Computed values

## monoclinic C6Ta4TiW (space group C2/m), (010) facet, 14.1 Å film
DFT (PBE) results
work function: 4.04 eV

## iron phosphorus trisulfide, 2D slab
LAK results
remark: doubtful
work function: 5.05 eV

## trigonal ReSSe (space group P-3m1), 2D slab, 3 layers
DFT (PBEsol) results
remark: doubtful
work function: 3.92 eV

## orthorhombic IrPtSi2 (space group Pmc21), (010) facet, 12.0 Å film
optB88-vdW results
work function: 4.78 eV

## orthorhombic BaPb (space group Cmcm), (100) facet, 10.6 Å film
DFT (PBE) results
work function: 2.69 eV

## orthorhombic CrP2V (space group Imm2), (010) facet, 6.3 Å film
DFT (PBE) results
work function: 4.76 eV

## tetragonal Mo3W (space group P4/mmm), (110) facet, 9.0 Å film
DFT (PBE) results
work function: 4.63 eV

## nisbite (nickel diantimonide), (010) facet, 6.3 Å film
r2SCAN meta-GGA results
work function: 4.44 eV

## monoclinic Pb6S5Se (space group C2/m), (100) facet, 6.3 Å film
DFT (PBEsol) results
work function: 4.21 eV

## TiSi, (010) film, about 8 Å thick
DFT (PBEsol) results
work function: 3.65 eV

## CrFe2, (10-10)-oriented film, about 10 Å thick ({211} on the underlying cubic axes), with Mn for the outermost Fe
DFT (PBEsol) results
remark: doubtful
work function: 4.27 eV

## SrCuNiAs2 (space group I-4m2), (100) surface, 4.1 Å film
DFT (PBEsol) results
work function: 3.69 eV

## Janus PtSSe, 2D slab, 5 layers
DFT-LDA results
remark: doubtful
work function: 5.83 eV

## Hg3Li, (0001)-oriented film, about 7 Å thick, with Zn for the outermost Hg
DFT (PBEsol) results
work function: 3.80 eV

## β-cobalt, (001) facet, 6.9 Å film
DFT (PBEsol) results
work function: 4.76 eV
measured: Co (fcc, Fm-3m): work function = 5 eV

## orthorhombic iron(III) niobate (space group Cmmm), (100) facet, 13.0 Å film
revPBE results
remark: not the ground state
work function: 5.64 eV

## monoclinic NbSe4W (space group Cm), 2D slab, 2 layers
r2SCAN+D3(BJ) results
work function: 5.53 eV

## orthorhombic CoCuSi2 (space group Pmn21), (100) facet, 5.1 Å film
DFT-LDA results
work function: 4.70 eV

## rhombohedral InN2Sc (space group R-3m), (11-20) facet, 4.9 Å film
DFT (PBEsol) results
work function: 4.19 eV

## BiScSe2Te (space group R3m), sheet, 3 layers
PBE+D3(BJ) results
remark: doubtful
work function: 5.61 eV

## monoclinic MoS4Sn (space group Cm), 2D slab, 2 layers
PBE+D3(BJ) results
work function: 5.89 eV

## 3R-niobium diselenide, 2D slab, 1 layer
PBE+D3(BJ) results
work function: 5.50 eV
measured: NbSe2 (P63/mmc): work function = 5.9 eV

## Al2NiRu, (110)-oriented film, about 10 Å thick, with Ge for the outermost Al
DFT-LDA results
work function: 4.98 eV

## gamma′-GaNi3, (111) facet, 8.1 Å film
PBE+D2 results
work function: 4.80 eV